Computed values

formula & space group & system & functional & remark & result & measured \\
\hline
Na2O3Zn2 & P21/c, #14 & biaxially strained by -3.6% in the (100) plane & DFT-PBEsol & - & effective mass of electrons 0.24 m_e & - \\
Cl6HfZr & P-31m, #162 & - & DFT (LDA) & doubtful: it includes the strain energy of another functional's geometry & enthalpy of formation -1.95 eV/atom & - \\
rutile MnF2 & P42/mnm & +3.6% biaxial strain in the (001) plane & PW91 & not the ground state & magnetic moment 1.67 μB/atom & - \\
BiSbSnTe4 & - & 2D form, in-plane strain: -3%, biaxial & PW91 & - & effective mass of electrons 0.11 m_e & - \\
Li2O & Fm-3m & - & HSE06+D3(BJ) & - & calculated lowest direct band-gap energy E_dir 7.115 eV & - \\
CoMo & R-3m, #166 & biaxially strained by -1.5% in the (0001) plane & EAM (force field) & - & volume 13.7 Å³/atom & - \\
InN2Sc & P3m1, #156 & in the InAlN2 lattice & GW (G₀W₀@PBE) & - & calculated lowest direct band-gap energy E_dir 2.840 eV & - \\
Zn3SSe2 & Cmc21 & -4.5% biaxial strain in the (100) plane & DFT-r2SCAN & - & volume 20.6 Å³/atom & - \\
PtGe & P-3m1 & - & SCAN & doubtful: it relaxed to a cell whose proportions differ from the given one's by over 8% & enthalpy of formation -0.28 eV/atom & PtGe (Pnma): formation enthalpy -91 kJ/mol, or -0.47 eV per atom (by direct synthesis calorimetry) \\
K5RbS6 & Amm2, #38 & - & DFT-PBE & - & lowest zone-centre optic mode frequency (negative when imaginary) 67.48 cm^-1 & - \\
PbSeSnTe & R3m, #160 & uniaxially strained by -1.2% along [0001] & DFT-HSE06 & - & calculated band gap 0.47 eV & - \\
S3SeTi2 & P3m1, #156 & - & DFT (LDA) & - & elastic stiffness constant C33 59.87 GPa; elastic stiffness constant C44 21.23 GPa & - \\
Ga2GeTe4 & I-4m2, #119 & - & PET-OMat-S (machine-learned potential) & without LO-TO splitting & highest phonon wavenumber at q = 0 (without LO–TO splitting) 196 cm^-1 & - \\
MoSe4W & P-6m2, #187 & - & rev-vdW-DF2 & - & volume 20.6 Å³/atom & - \\
ZrTe2 (zirconium ditelluride) & P-3m1, #164 & biaxially strained by -0.5% in the (0001) plane & PBE+D3(BJ) & - & strain component in the direction normal to (0001) 0.256 % & - \\
diamond-cubic germanium & - & - & MS2 & - & calculated lowest direct band-gap energy E_dir 0.477 eV & - \\
PtSn4 & Ccce & - & rSCAN & - & volume 23.9 Å³/atom & volume 23.39 Å³/atom (diffraction) \\
Ni3RuSn4 & R3, #146 & - & DFT-r2SCAN & doubtful: it includes the strain energy of another functional's geometry & enthalpy of formation -0.04 eV/atom & - \\
ScAlN2 & R-3m & - & DFT-PBEsol & - & volume 9.7 Å³/atom & - \\
AlGaIn2O6 & R3, #146 & in the Sc2GaAlO6 lattice & DFT-PBE & - & effective mass of electrons 0.23 m_e & - \\
BaCeF2O2 & R3m, #160 & biaxially strained by -0.5% in the (10-10) plane & PET-OMat-S (machine-learned potential) & - & volume 16.9 Å³/atom & - \\
AlCu4In3O8 & P2/m, #10 & - & PET-OMAD-S (machine-learned potential) & - & volume 12.7 Å³/atom & - \\
NiWO4 (nickel tungstate) & P2/c, #13 & uniaxially strained by -0.75% along [001] & PET-OMat-S (machine-learned potential) & - & strain-induced change in total energy 0.430 meV per atom; uniaxial stress σ (positive in tension) -1.669 GPa & - \\
rock-salt manganese sulfide & - & at a pressure of 6 GPa & revPBE & not the ground state & density of states within about 0.2 eV of the Fermi energy 0.532 states/eV per atom; Fermi velocity averaged over the Fermi surface 5.732 10⁵ m/s; spin polarisation in the vicinity of the Fermi level -9.97 %; largest atomic spin magnetic moment 3.928 μ_B & MnS (α, Fm-3m) at ambient pressure: ordered moment 5 μB (for Mn, low temperature, neutron diffraction) \\
FeS5Th2 & C2/c, #15 & ferromagnetic configuration & DFT-PBEsol & - & magnetic moment 0.45 μB/atom & - \\
Ge2SiC & P-6m2 & - & r2SCAN+rVV10 & - & Fermi velocity averaged over the Fermi surface 4.071 10⁵ m/s & - \\
CdO3SnZn & Imm2, #44 & - & DFT-PBEsol & - & enthalpy of formation -1.11 eV/atom & - \\
F12LiNaSb2 & R-3m, #166 & biaxially strained by -0.8% in the (10-10) plane & DFT-PBE & - & volume 17.2 Å³/atom & - \\
Cl2Co2O5Sr3 & I4/mmm, #139 & - & PBE+D3(BJ) & doubtful & magnetic moment 0.25 μB/atom & - \\
CoIr & R-3m, #166 & - & DFT-PBEsol & - & lattice parameter along the a axis 2.635 Å; c lattice constant 12.42 Å; theoretical density 16.76 g/cm^3; mean nearest-neighbor separation 2.568 Å; minimum first-shell distance around Ir 2.568 Å; maximum distance from Ir to its first-shell neighbors 2.635 Å & - \\
Cd3In2O8Sn & Cm, #8 & biaxially strained by +1.6% in the (010) plane & SevenNet-l3i5+D3(BJ) (machine-learned potential) & - & strain-induced change in total energy 2.885 meV per atom; mean biaxial stress (tension positive) 1.951 GPa & - \\
V2WTiO8 & Pm & - & PW91 & - & density of states within about 0.4 eV of the Fermi energy 0.374 states/eV per atom; spin polarisation in the vicinity of the Fermi level 73.10 %; largest atomic spin magnetic moment 1.547 μ_B & - \\